First-principles data

Crystal  Symmetry  Case  Functional  Remark  Result  observed
Ta3WMo2  P4/mmm, #123  (110) slab, 9.0 Å thin film  DFT (PBEsol)  -  density of electronic states g(E) within roughly 0.2 eV on either side of the Fermi level 0.860 states/eV per atom  -
MoReS3Te  Pm  Sb substituting for Mo (3-fold site), 1 in 4  rVV10  -  substitution energy 3.2 eV  -
LaZn3Al  I4mm, #107  -  SevenNet-l3i5 (machine-learned potential)  -  volume 20 A^3/atom  -
CdZn3S3Te  R3m, #160  neutral Cd on the Zn site, 32-atom cell, chemical potentials of the pure elements  SevenNet-l3i5 (machine-learned potential)  -  ΔEf 0.2 eV  -
LaRhSn3  I4mm  neutral Sn vacancy (9-fold site), 25-atom cell  HSE06 hybrid DFT  -  density of electronic states g(E) within roughly 0.4 eV on either side of the Fermi level 0.304 states/eV per atom  -
CaRuAsF  P4/nmm, #129  (100) slab, 6.0 Å thin film  DFT (PBEsol)  -  density of electronic states g(E) within roughly 0.2 eV on either side of the Fermi level 0.498 states/eV per atom  -
YWN3  Ama2, #40  -  GW (G0W0 from r2SCAN)  -  calculated minimum vertical band gap 2.820 eV  -
ScAuSnS2Se  Cmcm  As substituting for Se, 1 in 6  SevenNet-0 (machine-learned potential)  -  substitution energy 1.3 eV  -
Sn6B3O9Br2Cl  R3, #146  -  SevenNet-0 (machine-learned potential)  -  maximum zone-centre vibrational frequency of the computational cell 1161 cm⁻¹; energy relative to the composition-weighted average of Sn2BO3Br and Sn2BO3Cl in their P321 forms 1.599 meV per atom  -
RbLi2AcBiSb  C2/m, #12  -  HSE06 hybrid DFT  -  incompressibility 24 GPa  -
FePdP  P4/nmm, #129  -  SevenNet-l3i5 (machine-learned potential)  -  formation enthalpy -0.6 eV atom⁻¹  -
BaCuBiSe3  P2_1/m, #11  (010) slab, 8.3 Å thin film  DFT (PBEsol)  -  surface energy per unit area 0.4 J/m²  -
In4Sn5  I4/mmm, #139  substitutional Ga on the Sn site (next to 8 In and 4 Sn), 1-in-15 replacement  r2SCAN+rVV10  doubtful  substitution energy 0.2 eV  -
Hf2Zr7  P-62m, #189  (10-10) slab, 14.9 Å thin film  PET-OMat-S (machine-learned potential)  -  surface energy per unit area 1.7 J/m²  -
TaV2Co5  I4/mmm, #139  (100) slab, 9.0 Å thin film  r2SCAN meta-GGA  -  density of electronic states g(E) within roughly 0.2 eV on either side of the Fermi level 1.191 states/eV per atom  -
IrCo  R-3m, #166  (10-11) slab, 9.1 Å thin film  HSE06 hybrid DFT  doubtful: the cells may be in different spin or electronic states, so their differences needn't come from the stated change  density of electronic states g(E) within roughly 0.2 eV on either side of the Fermi level 0.386 states/eV per atom; electron spin polarization in an energy window around EF 6.61 %; largest local spin magnetic moment μ_spin 2.234 μB  -
Mg10NiRh7Bi2  I4/mmm, #139  near configuration  r2SCAN meta-GGA  -  closest separation of the Ni atom pair 2.925 angstrom  -
NbS  P3m1, #156  substitutional Pb on the Nb site, 1-in-18 replacement  r2SCAN+SOC  doubtful: it includes the strain energy of another functional's geometry  substitution energy 4.1 eV  -
VMo  Pmmn  -  LDA (VWN)  -  density of electronic states g(E) within roughly 0.4 eV on either side of the Fermi level 0.867 states/eV per atom  -
K2SnTeO6  R3  neutral K vacancy (site 2 of 2), 40-atom cell  r2SCAN meta-GGA  -  average displacement of first-nearest-neighbor atoms away from the defect site 0.005 angstrom; largest displacement of a host atom 0.364 angstrom  -
Al2BPAs2  P3m1, #156  -  DFT (PBEsol)  -  volume 19 A^3/atom  -
α-PbO2-type SnO2  Pbcn, #60  substitutional Lu on the Sn site, 1-in-8 replacement  DFT (PBEsol)  -  total magnetization of the cell 1 μB; largest local spin magnetic moment μ_spin 0.138 μB  -
Cs2LiSb  Cmcm, #63  -  SG4  doubtful  hole conductivity effective mass (directional harmonic mean) 1.570 m_0  -
Zn3STe2  Imm2, #44  (100) slab, 12.4 Å thin film  DFT (PBEsol)  -  calculated minimum vertical band gap 1.848 eV  -
Ca3Cu8Ga3  P-1  Sc substituting for Ca (15-fold site), 1 in 6  r2SCAN+SOC  -  density of electronic states g(E) within roughly 0.4 eV on either side of the Fermi level 0.414 states/eV per atom  -
Sb2SSe2  R3m, #160  sheet, 2-layer slab  HSE06+D3  -  calculated minimum vertical band gap 0.763 eV  Sb2SSe2 (alloy, Pnma): band gap = 1.25 eV (nanostructure, optical absorption)
SrAg4In8  C2/m, #12  neutral In on the Ag site, 26-atom cell, chemical potentials of the pure elements  r2SCAN meta-GGA  -  ΔEf 0.5 eV  -
ScPd7Ga2  I4/mmm, #139  (100) slab, 4.0 Å thin film  vdW-DF  -  work function 4.4 eV  -
CsNbCl6  R-3m, #166  substitutional Sn on the Nb site, 1-in-4 replacement  PBE0  -  calculated largest gap near EF 2.862 eV; calculated electronic gap between occupied and empty levels 0.993 eV; total magnetization of the cell 1 μB; largest local spin magnetic moment μ_spin 0.115 μB  -
Ag3Al4  R3, #146  neutral Ag on the Al site (site 1 of 2), supercell of 28 atoms, under aluminum-rich conditions  HSE06 hybrid DFT  doubtful: it includes the strain energy of another functional's geometry  ΔEf -0.1 eV  -
Be6Hg2MgZn3Te12  Cm, #8  -  r2SCAN+SOC  doubtful: it includes the strain energy of another functional's geometry  formation enthalpy -0.4 eV atom⁻¹  -
Ag4TeSe3S2  Cm, #8  -  SG4  -  calculated electronic band gap 0.0 eV  -